First-principles data

ordered ZnSe0.875S0.125 (space group F-43m), carriers: both / HSE06 with spin-orbit coupling where it matters, over all directions / electron effective mass m* 0.15 m_e
BaMn2PSb (space group I4mm) / r2SCAN / magnetic moment 0.00 Bohr magnetons per atom
Cl6Cs2MnTl (space group Fm-3m) / r2SCAN+rVV10 (remark: the magnetic order is undecided) / magnetic moment 0.00 Bohr magnetons per atom
BiOF (bismuth oxyfluoride) (space group R3) / r2SCAN / electronic contribution to the dielectric constant from r2SCAN 3.44
Nb3InBi (space group Cmce) / r2SCAN+rVV10 / ΔH_f -0.05 eV/atom
Fe2Mg2O9Tc2 (space group P-3c1) / HSE06 / calculated band gap E_g 2.68 eV
P2O5 (space group C2221) / r2SCAN / volume per atom 14.0 Å³ per atom [experimental value: P2O5 (Pnma): volume = 11.50 Å³/atom (233 K, diffraction)]
AlO6Ti3 (space group Pna21) / r2SCAN / mass density 4.21 g cm⁻³ / energy above the convex hull of competing phases 40 meV/atom / cohesive energy E_c 6.63 eV/atom
Nb2PdSn2 (space group Pma2) / r2SCAN / volume per atom 19.6 Å³ per atom
BrCa9ClCs2S9 (space group P4/mmm) / r2SCAN / bulk modulus K 35 GPa
BCTi2 (space group Pmma) / r2SCAN / ΔH_f -0.94 eV/atom
BIr2 (space group Pnma) / the learned potential PET-MAD, at its own relaxed structure and not DFT's / equilibrium volume predicted by a machine-learned interatomic potential 12.56 Å³ per atom / formation energy from a machine learning potential at its own optimized geometries -0.093 eV/atom / ΔE_MLIP vs. competing phases (all phases MLIP-relaxed) 144 meV/atom
H8N2O3Tc (space group C2) / HSE06 / calculated lowest direct bandgap 2.60 eV
Fe2Sc3Si3 (space group Cmcm) / r2SCAN / magnetic moment 0.00 Bohr magnetons per atom
Cu3AlP2 (space group Pmm2) / r2SCAN+rVV10 / magnetic moment 0.00 Bohr magnetons per atom
YAlMoN4 (space group Cmcm) / r2SCAN / mass density 4.77 g cm⁻³ / cohesive energy E_c 5.71 eV/atom
Co2Mn3O8 (space group Pmn21) / r2SCAN+U / bulk modulus K 165 GPa
Ca3CuN3Ni2 (space group Cccm) / r2SCAN / magnetic moment 0.00 Bohr magnetons per atom
Ba2F7In (space group P21/c) / r2SCAN / ΔH_f -3.69 eV/atom
rocksalt beryllium oxide, (331)-oriented surface / r2SCAN / E_surf 0.26 J m-2
BiHgLiSnSr2 (space group P3m1), (10-11)-oriented surface / r2SCAN / E_surf 0.66 J m-2
B2WZr2 (space group P4/mbm) / r2SCAN / mass density 9.35 g cm⁻³ / energy above the convex hull of competing phases 137 meV/atom / cohesive energy E_c 6.89 eV/atom / total DOS at the Fermi energy 0.47 per eV per atom
Ge3Hf (space group Imma) / r2SCAN / volume per atom 19.0 Å³ per atom
La2Th3 (space group I4/mmm) / r2SCAN+rVV10 / ΔH_f 0.04 eV/atom